Calculated properties

C1 N6 O1 [Pnma, No. 62], at 2 GPa | rVV10 | cell volume per atom: 11.8 A^3/atom [observed: C1 N6 O1 (Pnma) at ambient pressure: volume = 13.58 Å³/atom (150 K, diffraction)]
S1 Te2 Zn3 [P6₃mc, No. 186] | Stillinger-Weber (force field) | elastic constant C44: 25.58 GPa | VRH Poisson's ratio: 0.329 | longitudinal sound speed in the polycrystalline material: 4.889 km/s | polycrystalline transverse sound velocity: 2.468 km/s | elastic Debye temperature θD: 279.9 K
Cd2 Fe1 [Cmcm, No. 63] | DFT-PBEsol | min. optical phonon freq. at Γ (imag. as negative): 36.57 cm^-1
InB4PSb4 [I-4] | DFT-HSE06 | cell volume per atom: 18.8 A^3/atom
Ni2 Ti1 [Cmcm, No. 63], +1% uniaxial strain along [010] | DFT-r2SCAN (remark: doubtful: the average over energy may be far from the value at the Fermi level itself, and can even change the other way) | density of states within about 0.2 eV of the Fermi energy: 0.856 states/eV per atom
ilmenite-type ZnTiO3 [R-3], +2.4% biaxial strain in the (0001) plane, other dimensions held | DFT-PBEsol (remark: without LO-TO splitting) | ω_max(Γ): 648 cm^-1
Ba3 S1 Te2 [I4/mmm, No. 139] | DFT (LDA) (remark: doubtful) | electron band mass: 0.32 m0
C4 Ge1 Si3 Sn2 [R3m, No. 160], at 4.5 GPa | r2SCAN+SOC | computed energy band gap: 0.00 eV
spinel CdAl2O4 [Fd-3m] | DFT-HSE06 | computed energy band gap: 4.50 eV
Ca1 Mg1 O2 [P3₁21, No. 152] | DFT-PBEsol (remark: without LO-TO splitting) | ω_max(Γ): 622 cm^-1
H6 Li1 Na2 Rh1 [P3̄m1, No. 164], -1.6% biaxial strain in the (0001) plane | TASK | computed Eg^dir: 4.277 eV
rhombohedral WS₂, +3% biaxial strain in the (0001) plane | PET-OMat-S+D3(BJ) (machine-learned potential) | energy relative to the unstrained structure: 25.17 meV atom⁻¹ | average in-plane stress (tensile positive): 7.475 GPa
F3 Mn1 [R3̄c, No. 167], on the lattice of CoF3 | WC | net magnetic moment μ: 1.00 Bohr magnetons per atom
As4 Au4 Ca3 Sr1 [C2/m, No. 12] | SevenNet-l3i5 (machine-learned potential) | K0: 54 GPa
In2SiO [I-42d] | DFT-r2SCAN | min. optical phonon freq. at Γ (imag. as negative): 63.61 cm^-1
Ga1 Pd2 Ta1 [P4/mmm, No. 123] | DFT-PBEsol (remark: without LO-TO splitting) | ω_max(Γ): 197 cm^-1
CsLiI2 [P4/nmm], -1.5% uniaxial strain along [001] | GAM | energy relative to the unstrained structure: 0.850 meV atom⁻¹ | uniaxial stress (tension positive): -0.323 GPa
FeCN2 [R-3m] | DFT-r2SCAN | mass density: 3.886 g/cm^3 | mean nearest-neighbour (NN) spacing: 1.460 Å | unit cell dimension a: 3.145 Å | lattice constant c: 14.35 Å | mean distance d_avg of the 6 nearest atoms from the Fe site: 2.157 Å
SrAg2Al [R3m], on the lattice of SrAg2Zn | DFT-r2SCAN | density of states within about 0.2 eV of the Fermi energy: 0.496 states/eV per atom | ⟨vF⟩: 6.716 10⁵ m/s | Drude plasma energy ħω_p averaged over directions: 5.610 eV | Drude plasma frequency for light polarized in the basal plane: 6.633 eV | Drude plasma frequency for light polarized along c: 2.531 eV | bulk resistivity × MFP, directional mean: 13.01 10⁻¹⁶ Ω m²
Al3 Ga2 O8 [C2/m, No. 12] | DFT-HSE06 | K0: 192 GPa
H1 Rb1 S1 [Cmcm, No. 63], at 4.5 GPa | M06-SX | computed Eg^dir: 4.581 eV
Re1 S2 Se2 Ta1 [P3m1, No. 156] | r2SCAN+D3(BJ) | mass density: 8.226 g/cm^3 | mean nearest-neighbour (NN) spacing: 2.463 Å | unit cell dimension a: 3.350 Å | lattice constant c: 12.24 Å | mean distance d_avg of the 6 nearest atoms from the Re site: 2.450 Å
Cd1 Hg1 Se4 Zn2 [I4̄, No. 82] | WC (remark: doubtful: it includes the strain energy of another functional's geometry) | alloy formation enthalpy from the I4̄2d parent compounds CdZnSe₂ and HgZnSe₂: 0.240 meV atom⁻¹
Mg2BeHg3Se3Te3 [Cm] | DFT-r2SCAN | formation energy: -0.60 eV per atom
Al2 Ga1 P3 [Cmc2₁, No. 36] | DFT-PBEsol (remark: without LO-TO splitting) | ω_max(Γ): 441 cm^-1
B2 Ba2 Mg1 O6 [C2/m, No. 12] | PET-OMat-S (machine-learned potential) | direction-averaged lattice contribution to the thermal conductivity at 300 K: 2.241 W/m·K | directionally averaged lattice thermal conductivity at 300 K without isotope scattering: 2.259 W/m·K
SrZnO2 [Cmcm], on the lattice of BaZnO2 | DFT-HSE06 | computed Eg^dir: 3.151 eV [observed: SrZnO2 (Pnma): band gap = 3.95 eV (nanostructure, optical absorption edge)]
Co1 Rh3 [Pm3̄m, No. 221] | HISS (remark: doubtful) | min. optical phonon freq. at Γ (imag. as negative): 167.4 cm^-1
TaPd5 [Cmmm], +1.6% biaxial strain in the (010) plane | GAM | cell volume per atom: 16.1 A^3/atom
C3 N3 Nb5 Ta1 [P3m1, No. 156] | DFT-r2SCAN | density of states within about 0.4 eV of the Fermi energy: 0.389 states/eV per atom
In2 S1 Sc2 [R3̄m, No. 166] | DFT-r2SCAN | density of states within about 0.2 eV of the Fermi energy: 0.612 states/eV per atom
Mo1 S6 W1 [P4cc, No. 103] | HSE06+D3 | mass density: 4.079 g/cm^3 | mean nearest-neighbour (NN) spacing: 2.123 Å | unit cell dimension a: 5.734 Å | lattice constant c: 11.69 Å | mean W–neighbor distance (5 nearest neighbors): 2.281 Å | mean Mo–neighbor distance (5 nearest neighbors): 2.284 Å